Calculated properties

Formula, Space group, System, Theory, Remark, Result, expt.
rhombohedral Li3H2, "R-3m, rhombohedral", -, rev-vdW-DF2, -, atomic volume 10.2 A^3/atom, -
cubic PdSrSi, "P213, cubic", -, GGA-PBEsol, -, logarithmically averaged phonon energy ħω_log 14.8 meV; λ × mean-squared phonon energy 82 meV², -
RhPtBe2, Fm-3m, -, GGA-PBEsol, -, "minimum eigenvalue of the electron-phonon resistivity tensor ρe-ph at 300 K 2.66 micro-ohm cm; ratio of the largest to the smallest principal resistivity 1.00; phonon-limited electrical resistivity at 77 K from the Ziman formula 0.27 micro-ohm cm; relative temperature coefficient of the electron-phonon resistivity, d(ln ρ)/dT, at 300 K 0.43 % per K; Drude relaxation time at 300 K 34.4 fs; plasma frequency (PBEsol) 7.31 eV", -
tetragonal Al5CrMoLi, "P4/mmm, tetragonal", no spin, r²SCAN, -, atomic volume 14.1 A^3/atom, -
thortveitite-type indium disilicate, -, -, HSE, -, theoretical band gap 4.75 eV, -
cubic ordered Mg0.5Zn0.5O, "F-43m, cubic", gap: G0W0, "the Bethe-Salpeter equation (on r2SCAN's bands, from G0W0's gap)", -, "theoretical optical gap (first bright exciton, based on the G₀W₀ band gap) 3.94 eV", -
monoclinic LaTlGeS4, "P21, monoclinic", -, r²SCAN, -, D_calc 4.78 g/cc; decomposition energy ΔEd (compound minus competing phases) -15 meV/atom; cohesive energy 4.35 eV per atom, -
RbTaWO6, Imma, -, r2SCAN+rVV10, -, D_calc 6.58 g/cc; decomposition energy ΔEd (compound minus competing phases) 9 meV/atom; cohesive energy 6.57 eV per atom, -
TaO(PO4), P4/nmm, -, PBE0, -, formation energy per atom -2.69 eV per atom, -
GaAlF4, P4/mmm, -, r2SCAN+D4, -, D_calc 3.61 g/cc; decomposition energy ΔEd (compound minus competing phases) 166 meV/atom, -
tetragonal BiYb2, "I4/mmm, tetragonal", -, "a learned potential, Reuss's bound at 300 K, on a structure that the potential relaxed and DFT didn't", -, MLFF Reuss bound on the bulk modulus at T = 300 K 33.5 GPa, -
tetragonal SnIn2MgP4, "I-42m, tetragonal", -, G0W0 with spin-orbit coupling, -, theoretical band gap 1.88 eV, -
NaLiMoO4, Imma, -, r²SCAN, -, theoretical direct gap Eg^dir 4.61 eV, -
orthorhombic HfLiKTe3, "Pnma, orthorhombic", -, r²SCAN, -, ε_inf 7.26; wavenumber of the softest optical phonon 12 cm^-1; max. Gamma-point phonon frequency (incl. LO/TO splitting) 364 cm^-1; maximum refractive index n over all polarization directions 3.11; largest principal Born effective charge of Hf 7.59 e, -
orthorhombic HfCuKS3, "Cmcm, orthorhombic", -, HSE, -, theoretical direct gap Eg^dir 1.68 eV, "optical gap = 1.7 eV (roughly, at an unstated temperature, by diffuse reflectance, on a powder)"
rhombohedral Pd5Mg3Lu2, "R-3m, rhombohedral", -, r²SCAN, -, D_calc 8.97 g/cc; decomposition energy ΔEd (compound minus competing phases) 8 meV/atom; cohesive energy 4.23 eV per atom; DOS(EF) 0.45 per eV per atom, -
NaAlTe2, Pna21, -, r²SCAN, -, D_calc 3.69 g/cc; decomposition energy ΔEd (compound minus competing phases) 10 meV/atom; cohesive energy 3.13 eV per atom, -
rhombohedral MoNbTi6, "R-3m, rhombohedral", -, r²SCAN, the magnetic order is undecided, magnetic moment 0.00 μ_B/atom, -
orthorhombic AgNa2Sb, "Cmcm, orthorhombic", -, "r2SCAN, of the electrons alone, at long wavelengths", -, refractive index anisotropy (Δn) 0.896; index of refraction 3.222, -
hexagonal MoZr6Te2, "P-62m, hexagonal", -, r²SCAN, the magnetic order is undecided, magnetic moment 0.13 μ_B/atom, -
tetragonal AlZn, "P4/mmm, tetragonal", -, r²SCAN, -, bandwidth of hyperbolic dispersion 0.00 eV; chroma 8; CIE L* 90; CIE a* -3; b* value -7; smallest principal value of ħω_p 12.06 eV, -
cubic Zn2AuAg, "Fm-3m, cubic", -, r²SCAN, -, formation energy per atom -0.16 eV per atom, -
orthorhombic Cu2CaSiSe4, "I222, orthorhombic", -, r²SCAN, -, magnetic moment 0.00 μ_B/atom, -
orthorhombic Cu2Yb, "Imma, orthorhombic", -, GGA-PBEsol, -, λ × mean-squared phonon energy 21 meV²; logarithmically averaged phonon energy ħω_log 11.4 meV, -
tetragonal Zn2CdNi3, "P4/mmm, tetragonal", -, r²SCAN, -, DOS(EF) 0.31 per eV per atom, -
tetragonal Ag4Y, "I4/m, tetragonal", -, DFT-LDA, -, D_calc 9.65 g/cc; DOS(EF) 0.34 per eV per atom, -
hexagonal Pt2Th, "P6/mmm, hexagonal", -, GGA-PBE, -, magnetic moment 0.00 μ_B/atom, -
monoclinic Hg2Si2O5, "C2, monoclinic", -, HSE, -, theoretical band gap 4.26 eV, -
tetragonal AlLuLa2, "P4/mmm, tetragonal", -, r²SCAN, -, atomic volume 29.1 A^3/atom, -
LiCuWSe4, I222, -, HSE, -, theoretical direct gap Eg^dir 2.18 eV, -
cubic TcV6Si, "Pm-3, cubic", -, r²SCAN, -, D_calc 6.80 g/cc; decomposition energy ΔEd (compound minus competing phases) 57 meV/atom; cohesive energy 5.22 eV per atom; DOS(EF) 0.69 per eV per atom, -
rhombohedral Pb2TeI2, "R-3m, rhombohedral", -, HSE06+D3, -, theoretical band gap 1.91 eV, -